DFT results

hexagonal AuScC in P6₃mc | DFT (PBEsol) | volume: 14.4 Å³/atom
orthorhombic MoNbTi₂N₄ in Cmmm | DFT (PBEsol) | volume: 9.8 Å³/atom
rock-salt ScS in Fm-3m, +1.6% [001] uniaxial strain | r2SCAN meta-GGA | volume: 17.9 Å³/atom; vs experiment: unstrained ScS (Fm-3m): volume = 17.23 Å³/atom (diffraction)
sphalerite-type CdSe | LDA+SOC | volume: 27.4 Å³/atom; vs experiment: CdSe (P63mc): volume = 28.05 Å³/atom (diffraction)
NaNbN2 in R-3m | PET-OMat-S+D3(BJ) (machine-learned potential) | volume: 11.8 Å³/atom
B2 RuHf in Pm-3m | DFT (PBE) | volume: 17.1 Å³/atom; vs experiment: volume = 16.77 Å³/atom (diffraction)
Al in I4/mmm | PET-MAD-S 1.6 (machine-learned potential) | volume: 15.9 Å³/atom; vs experiment: Al (Fm-3m): volume = 16.60 Å³/atom (diffraction)
tetragonal CdTi₂ in I4/mmm | r2SCAN meta-GGA | volume: 18.2 Å³/atom; vs experiment: volume = 18.36 Å³/atom (diffraction)
rock-salt CaSe in Fm-3m | DFT (PBEsol) | volume: 25.2 Å³/atom
tetragonal NiRuZrSi₂ in I-4m2 | DFT (PBEsol) | volume: 14.3 Å³/atom
rock-salt YSb in Fm-3m | BLYP | volume: 31.5 Å³/atom; vs experiment: volume = 29.28 Å³/atom (diffraction)
WMo2Pt in P4/mmm | EAM (force field) | volume: 16.8 Å³/atom
Al2AsP in R-3m | DFT-LDA | volume: 16.7 Å³/atom
trigonal WAlCAs in P3m1 | DFT (PBE) | volume: 16.3 Å³/atom
tetragonal Ru₂LaP₂ in I4/mmm | DFT (PBEsol) | volume: 17.1 Å³/atom
tetragonal BAl₂P₂As in I-4m2 | PET-OMat-S+D3(BJ) (machine-learned potential) | volume: 17.8 Å³/atom
LaRu2Si2 in I4/mmm | PW91 | volume: 18.0 Å³/atom
rhombohedral HgBaO₂ in R-3m | r2SCAN meta-GGA | volume: 23.9 Å³/atom; vs experiment: HgBaO2 (P6322): volume = 20.59 Å³/atom (diffraction)
rock-salt NaCl in Fm-3m, +1.5% biaxial strain in the (001) plane | SevenNet-0+D3(BJ) (machine-learned potential) | volume: 22.2 Å³/atom; vs experiment: unstrained NaCl (Fm-3m): volume = 22.43 Å³/atom (diffraction)
alpha-Ga, +1% [100] uniaxial strain | DFT (PBE) | volume: 20.8 Å³/atom; vs experiment: unstrained Ga (Cmce): volume = 19.59 Å³/atom (diffraction)
tetragonal GaLiO₂ in I4₁/amd | DFT (PBEsol) | volume: 8.7 Å³/atom; vs experiment: GaLiO2 (Pna21): volume = 10.75 Å³/atom (diffraction)
cubic MoTa in Pm-3m | r2SCAN meta-GGA | volume: 16.6 Å³/atom
CsCl-type CdAg, -2.4% [111] uniaxial strain | DFT (PBEsol) | volume: 17.9 Å³/atom; vs experiment: unstrained CdAg (Pm-3m): volume = 18.46 Å³/atom (diffraction)
rock-salt ZnSe | PW91 | volume: 19.2 Å³/atom; vs experiment: ZnSe (F-43m): volume = 22.55 Å³/atom (diffraction)